When HfZrPt2Se8 (C2/m) is calculated with PBE+D3(BJ), the enthalpy of formation is -0.76 eV atom⁻¹. We ran PET-OMat-S (machine-learned potential) on YScInN3 (Imm2) and found that its enthalpy of formation is -1.13 eV atom⁻¹. When Mg3Se2S (Cmc2_1) is calculated with PET-MAD-S 1.6 (machine-learned potential), the enthalpy of formation is -1.54 eV atom⁻¹. We ran DFT (PBEsol) on ScNbAlGaSb2 (Cm) and found that its enthalpy of formation is -0.34 eV atom⁻¹. When TiWAsP (Imm2) is calculated with PET-OMAD-S (machine-learned potential), the enthalpy of formation is -0.72 eV atom⁻¹. We ran DFT (PBE) on AlGaP2 (P3m1) and found that its enthalpy of formation is -0.52 eV atom⁻¹. We ran SevenNet-l3i5 (machine-learned potential) on Ba3TiNb2O9 (P-3m1) and found that its enthalpy of formation is -2.88 eV atom⁻¹. Experiment gives Na2MoO4 (Fd-3m) a formation enthalpy of -1468.1 kJ/mol (298 K). We ran r2SCAN meta-GGA on Na2MoO4 (Fd-3m) and found that its enthalpy of formation is -2.24 eV atom⁻¹. We ran DFT (PBE) on ScAlO3 (C2/m) and found that its enthalpy of formation is -3.19 eV atom⁻¹. When Pb5S4Se (Immm) is calculated with DFT-LDA (remark: doubtful: it includes the strain energy of another functional's geometry), the enthalpy of formation is -0.61 eV atom⁻¹. Experimentally, Ni3Sn (P63/mmc) has a formation enthalpy of -93.8 kJ/mol (LT, 298 K). We ran SevenNet-l3i5 (machine-learned potential) on Ni3Sn (P6_3/mmc) and found that its enthalpy of formation is -0.21 eV atom⁻¹. When InGaS3 (R3c) is calculated with PET-OMat-S (machine-learned potential), the enthalpy of formation is -0.49 eV atom⁻¹. When a sheet of Hf2ReS3Se3 is calculated with DFT (PBEsol), the enthalpy of formation is -0.96 eV atom⁻¹. When orthorhombic osmium diboride is calculated with PET-MAD-S 1.6 (machine-learned potential), the enthalpy of formation is -0.26 eV atom⁻¹. When HfVTi2Si8 (Cm) is calculated with DFT (PBE) (remark: doubtful: it includes the strain energy of another functional's geometry), the enthalpy of formation is -0.47 eV atom⁻¹. When HfTiTa2O8 (I4/mmm) is calculated with DFT (PBEsol), the enthalpy of formation is -2.91 eV atom⁻¹. We ran r2SCAN meta-GGA on Nb6AsP5 (Imm2) (remark: doubtful: it includes the strain energy of another functional's geometry) and found that its enthalpy of formation is -1.01 eV atom⁻¹. When Hg4SeTe3 (Cm) is calculated with DFT (PBEsol) (remark: doubtful: it includes the strain energy of another functional's geometry), the enthalpy of formation is -0.17 eV atom⁻¹. We ran DFT (PBE) on MoP2 (Cmc21) (remark: doubtful: it includes the strain energy of another functional's geometry) and found that its enthalpy of formation is -0.54 eV atom⁻¹. We ran r2SCAN meta-GGA on GaAlAsBi (R3m) and found that its enthalpy of formation is -0.17 eV atom⁻¹. We ran SCAN on In2Ga3BAl2P8 (Pm) (remark: doubtful: it includes the strain energy of another functional's geometry) and found that its enthalpy of formation is -0.38 eV atom⁻¹. We ran DFT (PBE) on Si3Ge3N8 (Pm) (remark: doubtful: it includes the strain energy of another functional's geometry) and found that its enthalpy of formation is -0.54 eV atom⁻¹. In experiments on BN (phase not stated), the formation enthalpy is -60.1 kcal/mol (298 K, mean of calorimetric and equilibrium measurements). We ran MACE-MPA-0 (machine-learned potential) on boron nitride (P-6m2) (remark: doubtful: it includes the strain energy of another functional's geometry) and found that its enthalpy of formation is -1.33 eV atom⁻¹. We ran PET-OMat-S (machine-learned potential) on CoPtGeSi (P21) and found that its enthalpy of formation is -0.30 eV atom⁻¹. We ran DFT-LDA on ScGaS3 (P3m1) (remark: doubtful: it includes the strain energy of another functional's geometry) and found that its enthalpy of formation is -1.40 eV atom⁻¹. When PtNiGe (I-4m2) is calculated with DFT (PBE), the enthalpy of formation is -0.29 eV atom⁻¹. When TiVS4 (P2/m) is calculated with DFT-LDA (remark: doubtful: it includes the strain energy of another functional's geometry), the enthalpy of formation is -1.32 eV atom⁻¹. We ran DFT (PBEsol) on Zn3Ge (I4/mmm) (remark: doubtful: it includes the strain energy of another functional's geometry) and found that its enthalpy of formation is 0.13 eV atom⁻¹. When YPtZn (I4mm) is calculated with MACE-MPA-0 (machine-learned potential), the enthalpy of formation is -0.79 eV atom⁻¹. When LaGa2 (P6/mmm) is measured, the formation enthalpy is -207 kJ/mol, or -0.7151 eV/atom (298.15 K, liquid gallium solution calorimetry). When LaGa2 (Imma) is calculated with optB86b-vdW (remark: doubtful: it includes the strain energy of another functional's geometry), the enthalpy of formation is -0.67 eV atom⁻¹. When potassium lead tribromide (Amm2) is calculated with DFT (PBEsol), the enthalpy of formation is -1.35 eV atom⁻¹. We ran DFT (PBEsol) on LaY3Al4O12 (Im-3m) and found that its enthalpy of formation is -3.33 eV atom⁻¹.